At the GGA-PBEsol level, AgPdZr in I4mm shows an elastic stiffness coefficient c13 of 106.5 GPa, an elastic stiffness coefficient c33 of 251.7 GPa, an elastic stiffness coefficient c44 of 63.23 GPa and a Poisson's ratio (Voigt–Reuss–Hill average) of 0.347. According to r2SCAN meta-GGA, Cu2Nb in P6/mmm has an elastic stiffness coefficient c13 of 96.06 GPa, an elastic stiffness coefficient c33 of 375.4 GPa, an elastic stiffness coefficient c44 of 61.87 GPa, a Poisson's ratio (Voigt–Reuss–Hill average) of 0.290, a speed of sound (longitudinal, polycrystalline) of 5.766 km/s and a S-wave velocity of the polycrystalline material of 3.137 km/s. At the rVV10 level, Ag2TeI6 in R-3 shows an elastic stiffness coefficient c13 of 15.11 GPa, an elastic stiffness coefficient c33 of 27.73 GPa, an elastic stiffness coefficient c44 of 7.74 GPa and a Poisson's ratio (Voigt–Reuss–Hill average) of 0.332. According to r2SCAN meta-GGA, CaHOBr in P63mc has an elastic stiffness coefficient c13 of 25.74 GPa, an elastic stiffness coefficient c33 of 62.62 GPa, an elastic stiffness coefficient c44 of 18.03 GPa, a Poisson's ratio (Voigt–Reuss–Hill average) of 0.292, a speed of sound (longitudinal, polycrystalline) of 4.683 km/s and a S-wave velocity of the polycrystalline material of 2.537 km/s. When UAsTe (I4/mmm) is measured, the ordered moment is 1.59 μB (for U, at liquid helium temperature, by neutron diffraction). According to r2SCAN meta-GGA, UAsTe in P4/nmm has an elastic stiffness coefficient c13 of 48.07 GPa, an elastic stiffness coefficient c33 of 89.00 GPa, an elastic stiffness coefficient c44 of 43.00 GPa, a maximum site-projected spin moment of 2.418 Bohr magnetons, a Poisson's ratio (Voigt–Reuss–Hill average) of 0.259 and a speed of sound (longitudinal, polycrystalline) of 3.606 km/s. At the GGA-PBEsol level, Tl2Fe5Cr in I4/mmm shows an elastic stiffness coefficient c13 of 107.5 GPa, an elastic stiffness coefficient c33 of 186.0 GPa, an elastic stiffness coefficient c44 of 74.88 GPa, a maximum site-projected spin moment of 2.466 Bohr magnetons, a Poisson's ratio (Voigt–Reuss–Hill average) of 0.320 and a speed of sound (longitudinal, polycrystalline) of 4.286 km/s. At the GGA-PBEsol level, MoMgN2 in R-3m shows an elastic stiffness coefficient c13 of 150.7 GPa, an elastic stiffness coefficient c33 of 429.7 GPa, an elastic stiffness coefficient c44 of 147.7 GPa, a Poisson's ratio (Voigt–Reuss–Hill average) of 0.240, a speed of sound (longitudinal, polycrystalline) of 8.421 km/s and a S-wave velocity of the polycrystalline material of 4.923 km/s. According to GGA-PBEsol, InTa2 in I4/mmm has an elastic stiffness coefficient c13 of 107.4 GPa, an elastic stiffness coefficient c33 of 217.5 GPa, an elastic stiffness coefficient c44 of 114.6 GPa and a Poisson's ratio (Voigt–Reuss–Hill average) of 0.298. At the HSE12s level, AgCu2Au in P4/mmm shows an elastic stiffness coefficient c13 of 106.7 GPa, an elastic stiffness coefficient c33 of 118.4 GPa, an elastic stiffness coefficient c44 of 60.16 GPa, a Poisson's ratio (Voigt–Reuss–Hill average) of 0.378, a speed of sound (longitudinal, polycrystalline) of 3.554 km/s and a S-wave velocity of the polycrystalline material of 1.574 km/s. At the rVV10 level, HfSeTe in P3m1 shows an elastic stiffness coefficient c13 of 12.43 GPa, an elastic stiffness coefficient c33 of 42.17 GPa, an elastic stiffness coefficient c44 of 11.55 GPa and a Poisson's ratio (Voigt–Reuss–Hill average) of 0.236. At the GGA-PBEsol level, U2Hf in P6/mmm shows an elastic stiffness coefficient c13 of 39.45 GPa, an elastic stiffness coefficient c33 of 288.8 GPa, an elastic stiffness coefficient c44 of 115.8 GPa, a Poisson's ratio (Voigt–Reuss–Hill average) of 0.184, a speed of sound (longitudinal, polycrystalline) of 3.812 km/s and a S-wave velocity of the polycrystalline material of 2.372 km/s. According to r2SCAN meta-GGA, TaPbNO2 in P4/mmm (keeping the BaTaNO2 lattice) has an elastic stiffness coefficient c13 of 108.1 GPa, an elastic stiffness coefficient c33 of 404.5 GPa, an elastic stiffness coefficient c44 of 101.6 GPa, a Poisson's ratio (Voigt–Reuss–Hill average) of 0.256, a speed of sound (longitudinal, polycrystalline) of 5.612 km/s and a S-wave velocity of the polycrystalline material of 3.212 km/s. According to HSE12, Pb2SrTe3 in P-3m1 has an elastic stiffness coefficient c13 of 30.25 GPa, an elastic stiffness coefficient c33 of 61.12 GPa, an elastic stiffness coefficient c44 of 36.13 GPa, a Poisson's ratio (Voigt–Reuss–Hill average) of 0.250, a speed of sound (longitudinal, polycrystalline) of 3.238 km/s and a S-wave velocity of the polycrystalline material of 1.870 km/s. At the DFT-LDA level, Sc2SbSe in R-3m shows an elastic stiffness coefficient c13 of 65.83 GPa, an elastic stiffness coefficient c33 of 129.5 GPa, an elastic stiffness coefficient c44 of 72.03 GPa, a Poisson's ratio (Voigt–Reuss–Hill average) of 0.257, a speed of sound (longitudinal, polycrystalline) of 5.180 km/s and a S-wave velocity of the polycrystalline material of 2.960 km/s. According to GGA-PBEsol, WNi2Ga in P4/mmm has an elastic stiffness coefficient c13 of 192.1 GPa, an elastic stiffness coefficient c33 of 256.1 GPa, an elastic stiffness coefficient c44 of 138.3 GPa, a Poisson's ratio (Voigt–Reuss–Hill average) of 0.325, a speed of sound (longitudinal, polycrystalline) of 5.246 km/s and a S-wave velocity of the polycrystalline material of 2.669 km/s. At the GGA-PBEsol level, NaKRbP in P63mc shows an elastic stiffness coefficient c13 of 10.29 GPa, an elastic stiffness coefficient c33 of 21.88 GPa, an elastic stiffness coefficient c44 of 10.17 GPa, a 50th-percentile optical transition energy of 2.661 eV, a Poisson's ratio (Voigt–Reuss–Hill average) of 0.252 and a speed of sound (longitudinal, polycrystalline) of 3.596 km/s. According to r2SCAN meta-GGA, In4Ir2Mn in R-3m (remark: not the ground state) has an elastic stiffness coefficient c13 of 76.80 GPa, an elastic stiffness coefficient c33 of 220.8 GPa, an elastic stiffness coefficient c44 of 40.17 GPa, a maximum site-projected spin moment of 4.018 Bohr magnetons, a Poisson's ratio (Voigt–Reuss–Hill average) of 0.373 and a speed of sound (longitudinal, polycrystalline) of 3.976 km/s. According to r2SCAN meta-GGA, Co4PtFeMn4 in P4mm has an elastic stiffness coefficient c13 of 143.9 GPa, an elastic stiffness coefficient c33 of 240.2 GPa, an elastic stiffness coefficient c44 of 135.7 GPa, a maximum site-projected spin moment of 3.300 Bohr magnetons, a Poisson's ratio (Voigt–Reuss–Hill average) of 0.272 and a speed of sound (longitudinal, polycrystalline) of 5.620 km/s. According to r2SCAN meta-GGA, Pd3Mo in R-3m has an elastic stiffness coefficient c13 of 118.5 GPa, an elastic stiffness coefficient c33 of 366.8 GPa, an elastic stiffness coefficient c44 of 63.10 GPa, a Poisson's ratio (Voigt–Reuss–Hill average) of 0.377, a speed of sound (longitudinal, polycrystalline) of 4.944 km/s and a S-wave velocity of the polycrystalline material of 2.200 km/s. At the HSE06 hybrid DFT level, TiMnSb2 in P-3m1 (keeping the MnHfSb2 lattice) shows an elastic stiffness coefficient c13 of 28.12 GPa, an elastic stiffness coefficient c33 of 82.01 GPa, an elastic stiffness coefficient c44 of 43.29 GPa, a maximum site-projected spin moment of 4.496 Bohr magnetons, a Poisson's ratio (Voigt–Reuss–Hill average) of 0.209 and a speed of sound (longitudinal, polycrystalline) of 3.952 km/s. According to GGA-PBEsol, Zr6VCrMn8 in I4/mmm (remark: doubtful) has an elastic stiffness coefficient c13 of 95.27 GPa, an elastic stiffness coefficient c33 of 304.4 GPa, an elastic stiffness coefficient c44 of 33.90 GPa, a maximum site-projected spin moment of 1.173 Bohr magnetons, a Poisson's ratio (Voigt–Reuss–Hill average) of 0.344 and a speed of sound (longitudinal, polycrystalline) of 5.454 km/s. At the GGA-PBEsol level, GaCs2H4F in P4/mmm shows an elastic stiffness coefficient c13 of 12.67 GPa, an elastic stiffness coefficient c33 of 66.84 GPa, an elastic stiffness coefficient c44 of 13.69 GPa, a 50th-percentile optical transition energy of 7.580 eV, a Poisson's ratio (Voigt–Reuss–Hill average) of 0.245 and a speed of sound (longitudinal, polycrystalline) of 3.183 km/s. At the GGA-PBEsol level, Ni4MnGe6 in I-42m shows an elastic stiffness coefficient c13 of 83.84 GPa, an elastic stiffness coefficient c33 of 205.9 GPa, an elastic stiffness coefficient c44 of 42.44 GPa, a maximum site-projected spin moment of 3.754 Bohr magnetons, a Poisson's ratio (Voigt–Reuss–Hill average) of 0.351 and a speed of sound (longitudinal, polycrystalline) of 4.912 km/s. Measurements on ScAlO3 (Pnma) find a longitudinal speed of sound of 9.25 km/s (polycrystal, bulk density 4.15 g/cm3) and a transverse speed of sound of 4.86 km/s (polycrystal, bulk density 4.15 g/cm3). At the GGA-PBEsol level, ScAlO3 in R-3 shows an elastic stiffness coefficient c13 of 66.60 GPa, an elastic stiffness coefficient c33 of 213.3 GPa, an elastic stiffness coefficient c44 of 88.68 GPa, a Poisson's ratio (Voigt–Reuss–Hill average) of 0.245, a speed of sound (longitudinal, polycrystalline) of 8.568 km/s and a S-wave velocity of the polycrystalline material of 4.982 km/s. According to r2SCAN meta-GGA, GaRu2W in P4/mmm has an elastic stiffness coefficient c13 of 237.1 GPa, an elastic stiffness coefficient c33 of 350.2 GPa, an elastic stiffness coefficient c44 of 153.6 GPa, a Poisson's ratio (Voigt–Reuss–Hill average) of 0.317, a speed of sound (longitudinal, polycrystalline) of 5.647 km/s and a S-wave velocity of the polycrystalline material of 2.921 km/s. At the r2SCAN+rVV10 level, Mo3Se4 in R-3m (remark: not the ground state) shows an elastic stiffness coefficient c13 of 37.03 GPa, an elastic stiffness coefficient c33 of 62.31 GPa, an elastic stiffness coefficient c44 of 24.49 GPa, a maximum site-projected spin moment of 2.275 Bohr magnetons and a Poisson's ratio (Voigt–Reuss–Hill average) of 0.295. At the r2SCAN meta-GGA level, CuNi6Mn in P4/mmm shows an elastic stiffness coefficient c13 of 158.5 GPa, an elastic stiffness coefficient c33 of 272.8 GPa, an elastic stiffness coefficient c44 of 134.1 GPa, a maximum site-projected spin moment of 3.610 Bohr magnetons, a Poisson's ratio (Voigt–Reuss–Hill average) of 0.295 and a speed of sound (longitudinal, polycrystalline) of 5.983 km/s. According to r2SCAN meta-GGA, RbScTe2 in R-3m has an elastic stiffness coefficient c13 of 19.75 GPa, an elastic stiffness coefficient c33 of 58.37 GPa, an elastic stiffness coefficient c44 of 21.69 GPa, a Poisson's ratio (Voigt–Reuss–Hill average) of 0.247, a speed of sound (longitudinal, polycrystalline) of 3.565 km/s and a S-wave velocity of the polycrystalline material of 2.066 km/s. According to HSE06 hybrid DFT, AlV2 in I4/mmm has an elastic stiffness coefficient c13 of 100.9 GPa, an elastic stiffness coefficient c33 of 252.0 GPa, an elastic stiffness coefficient c44 of 125.3 GPa, a Poisson's ratio (Voigt–Reuss–Hill average) of 0.240, a speed of sound (longitudinal, polycrystalline) of 7.705 km/s and a S-wave velocity of the polycrystalline material of 4.505 km/s. At the r2SCAN meta-GGA level, Cs2La2TeSe3 in P3m1 shows an elastic stiffness coefficient c13 of 19.06 GPa, an elastic stiffness coefficient c33 of 54.14 GPa, an elastic stiffness coefficient c44 of 17.49 GPa, a Poisson's ratio (Voigt–Reuss–Hill average) of 0.265, a speed of sound (longitudinal, polycrystalline) of 3.328 km/s and a S-wave velocity of the polycrystalline material of 1.882 km/s. According to HSE06 hybrid DFT, GaTa2 in I4/mmm has an elastic stiffness coefficient c13 of 116.5 GPa, an elastic stiffness coefficient c33 of 347.7 GPa, an elastic stiffness coefficient c44 of 104.9 GPa and a Poisson's ratio (Voigt–Reuss–Hill average) of 0.324. At the GGA-PBEsol level, Ga3AgFe2 in P4/mmm shows an elastic stiffness coefficient c13 of 120.5 GPa, an elastic stiffness coefficient c33 of 160.8 GPa, an elastic stiffness coefficient c44 of 50.63 GPa, a maximum site-projected spin moment of 0.431 Bohr magnetons, a Poisson's ratio (Voigt–Reuss–Hill average) of 0.337 and a speed of sound (longitudinal, polycrystalline) of 4.901 km/s.